Calculated properties

* AgNCl (Fddd): HSE06 calculated band gap 3.6 eV
* Na$_2$Mn$_3$F$_{12}$ (R-3): r2SCAN+U (remark: the magnetic order is undecided) maximum atomic magnetic moment μ$_{max}$ 4.10 μ_B, magnetisation μ$_{0M}$ 0.60 T, energy of the lowest non-ferromagnetic order relative to the ferromagnetic state 0.0 meV per magnetic atom
* Cs$_3$TaSe$_5$ (P6$_3$/m): r2SCAN+rVV10 E$_f$ -1.2 eV per atom
* Na$_4$FeI$_6$F (F-43m): r2SCAN+U E$_f$ -1.2 eV per atom
* CsPbAsO$_4$ (Pnma): HSEsol calculated band gap 5.0 eV
* RbPO3 (Cmc21): HSE06 E$_f$ -2.3 eV per atom; vs experimental value: RbPO3 (P21/c): formation enthalpy -1237 kJ/mol (298.15 K, National Bureau of Standards evaluation of decomposition pressures)
* MnPoBr6 (C2): r2SCAN+U+rVV10 volume per atom 32 Å³ per atom
* Cs$_5$AuSn$_4$ (Cm): r²SCAN volume per atom 54 Å³ per atom
* UNF$_2$ (Cmcm): HSE06 calculated min. direct gap 2.24 eV
* KNaF2 (Pnma): r²SCAN volume per atom 16 Å³ per atom
* GdAgAu (I4mm): r²SCAN calculated band gap 0.0 eV
* YbOsB4 (Cmmm): r²SCAN net magnetization 0.0 Bohr magnetons per atom